{"formula": "A-type lanthanum(III) oxide", "experiment": "band gap 5.5 eV", "xc": "DD-RSH-CAM", "calculated widest band gap in the vicinity of the Fermi level [eV]": 6.239, "calculated highest occupied to lowest unoccupied eigenvalue gap [eV]": 6.239}
{"formula": "cubic Mg₂LaAg", "sg": "F-43m", "xc": "DFT-LDA", "near-Fermi-level density of states (DOS, window half-width ≈ 0.4 eV) [states/eV per atom]": 0.619}
{"formula": "tetragonal K₃PdH₅", "sg": "P4/mbm", "case": "barium replacing potassium (10-fold site), 1 out of 12", "xc": "r2SCAN meta-GGA", "calculated widest band gap in the vicinity of the Fermi level [eV]": 2.999, "calculated highest occupied to lowest unoccupied eigenvalue gap [eV]": 0.000}
{"formula": "monoclinic MnSe₂O₅ (001)", "sg": "C2/c", "case": "t_film = 5.1 Å", "xc": "PBEsol+DMFT", "largest lasting magnetic moment of any d shell in the paramagnetic regime [μ_B]": 4.859, "maximum instantaneous local moment of a d shell [μ_B]": 4.874}
{"formula": "TlSbSe2", "sg": "P1", "case": "S substituting for Se (site 1 of 8), 1 in 16", "experiment": "undoped TlSbSe2 (monoclinic, P21): band gap 0.82 eV (single crystal)", "xc": "HSE06 hybrid DFT", "calculated widest band gap in the vicinity of the Fermi level [eV]": 0.833, "calculated highest occupied to lowest unoccupied eigenvalue gap [eV]": 0.833}
{"formula": "scheelite-type CaMoO4", "sg": "I41/a", "case": "Gd substituting for Ca, 1 in 4", "experiment": "undoped CaMoO4 (I41/a): band gap 3.87 eV (powder, optical band gap)", "xc": "DFT (PBEsol)", "calculated widest band gap in the vicinity of the Fermi level [eV]": 3.194, "calculated highest occupied to lowest unoccupied eigenvalue gap [eV]": 0.000}
{"formula": "triclinic IrBiSb", "sg": "P-1", "case": "neutral iridium antisite on the antimony site, 36-atom host supercell", "xc": "ωB97X", "remark": "doubtful", "calculated widest band gap in the vicinity of the Fermi level [eV]": 4.642, "calculated highest occupied to lowest unoccupied eigenvalue gap [eV]": 4.642}
{"formula": "cubic CaLaCuGa", "sg": "F-43m", "xc": "rMS-RPBEl", "remark": "doubtful: it includes the strain energy of another functional's geometry", "enthalpy of formation [eV atom⁻¹]": -0.3}
{"formula": "orthorhombic LiCNS", "sg": "Pnma", "xc": "r2SCAN meta-GGA", "volume per atom [Å³ per atom]": 15}
{"formula": "SrInB2O6", "sg": "R-3", "case": "neutral Sr vacancy, 40-atom cell, from the pure elements", "xc": "MACE-MPA-0 (machine-learned potential)", "formation energy E_f [eV]": 10.1}
{"formula": "tetragonal AlZrTaO₆ (100)", "sg": "P4₂nm", "case": "t_film = 7.0 Å", "xc": "HSE06 hybrid DFT", "calculated smallest valence-to-conduction band gap at the same k-point [eV]": 4.826}
{"formula": "tetragonal AuCu (100)", "sg": "I4₁/amd", "case": "t_film = 11.3 Å", "xc": "rev-vdW-DF2", "vacuum work function [eV]": 5.0}
{"formula": "tetragonal Ca₂CoPt₃Si₄", "sg": "P-4m2", "case": "neutral vacant silicon site (site 1 of 3), 30-atom host supercell", "xc": "r2SCAN+rVV10", "remark": "doubtful", "net spin magnetic moment per cell [μ_B]": 2.612}
{"formula": "Ba2Ga7Sn", "sg": "P-4m2", "case": "neutral Ba vacancy, 30-atom cell", "xc": "HSE06 hybrid DFT", "remark": "doubtful", "near-Fermi-level density of states (DOS, window half-width ≈ 0.4 eV) [states/eV per atom]": 0.280}
{"formula": "orthorhombic ordered Ga₀.₅Al₀.₅P₀.₂₅As₀.₇₅", "sg": "Pmm2", "case": "neutral vacant gallium site (next to 2 As and 2 P), 32-atom host supercell", "xc": "r2SCAN meta-GGA", "remark": "doubtful: the moment doesn't fit the electron count, so bands are partly filled on this k-mesh", "calculated widest band gap in the vicinity of the Fermi level [eV]": 1.076, "calculated highest occupied to lowest unoccupied eigenvalue gap [eV]": 0.000}
{"formula": "tetragonal ordered Sn₀.₂Si₀.₈", "sg": "I-4m2", "xc": "PBE0", "calculated widest band gap in the vicinity of the Fermi level [eV]": 1.133, "calculated highest occupied to lowest unoccupied eigenvalue gap [eV]": 1.133}
{"formula": "monoclinic Si₆CSn₂Ge₃", "sg": "C2", "xc": "r2SCAN meta-GGA", "Si₆CGe₅–Si₆CSn₅ mixing energy (C2 endmembers as reference) [meV/atom]": 17.99}
{"formula": "monoclinic Sc₂SiGeO₇", "sg": "P2₁", "xc": "DFT (PBEsol)", "calculated VBM–CBM gap [eV]": 4.6}
{"formula": "orthorhombic Mg₄As₂N", "sg": "Fmmm", "xc": "DFT (PBEsol)", "volume per atom [Å³ per atom]": 17}
{"formula": "monoclinic BaAgCuSeS", "sg": "C2/m", "xc": "r2SCAN meta-GGA", "mh* (harmonic average over directions) [m_0]": 0.659}
{"formula": "rhombohedral sodium bisulfide (11-20)", "sg": "R3m", "case": "t_film = 19.9 Å", "xc": "HSE06 hybrid DFT", "calculated smallest valence-to-conduction band gap at the same k-point [eV]": 4.234}
{"formula": "tetragonal Au₅ZnSb", "sg": "P4/mmm", "xc": "r2SCAN meta-GGA", "lattice parameter a [Å]": 4.048, "unit cell dimension c [Å]": 8.223, "mass density [g cm⁻³]": 14.45, "nearest-neighbor distance averaged over all atoms [Å]": 2.866, "mean interatomic distance between zinc and its 12 nearest neighbouring atoms [Å]": 2.872}
{"formula": "La2Pd3CuAl4", "sg": "P-4m2", "case": "neutral Al-on-Pd antisite (4-fold site), 30-atom cell, from the pure elements", "xc": "r2SCAN meta-GGA", "formation energy E_f [eV]": 0.8}
{"formula": "tetragonal Cr₂MoAu₁₂", "sg": "I4/m", "xc": "r2SCAN meta-GGA", "volume per atom [Å³ per atom]": 17}